DFT results

PtCu15 (space group P-6m2) was studied in GGA-PBEsol, where its volume equals 11.6 Å³ per atom.
Ga2AlN2P (space group P3m1) (at 5 GPa) was studied in rMS-RPBEl, where its volume equals 13.5 Å³ per atom.
TiNb2AlC3 (space group R3m) was studied in r²SCAN, where its volume equals 11.9 Å³ per atom.
Within EAM (force field), Fe4Pt5Ni (space group P4/mmm) (at 6 GPa) is found to have a volume of 12.4 Å³ per atom.
Within GGA-PBEsol, Hf2ScN (space group P63/mmc) (-1.5% biaxial strain in the (10-10) plane) is found to have a volume of 16.8 Å³ per atom.
Within HSE, La2NiSb (space group Pnma) (+1% uniaxial strain along [001]) is found to have a volume of 27.8 Å³ per atom.
Within r²SCAN, Y3Co4As4 (space group Immm) is found to have a volume of 16.7 Å³ per atom.
ZrIrSn (space group P-62m) was studied in GGA-PBEsol, where its volume equals 18.9 Å³ per atom. Experiment gives ZrIrSn (P-62m) a volume of 18.88 Å³/atom (diffraction).
ZrNbFe2P2 (space group Pmn21) was studied in MACE-MPA-0 (machine-learned potential), where its volume equals 13.4 Å³ per atom.
Within r²SCAN, Cd3Mg2Te5 (space group R3m) is found to have a volume of 34.6 Å³ per atom.
TaRuW2Mo2 (space group I4/mmm) was studied in LDA, where its volume equals 15.2 Å³ per atom.
Within HSE, HfCuGa2 (space group Cmcm) is found to have a volume of 15.9 Å³ per atom.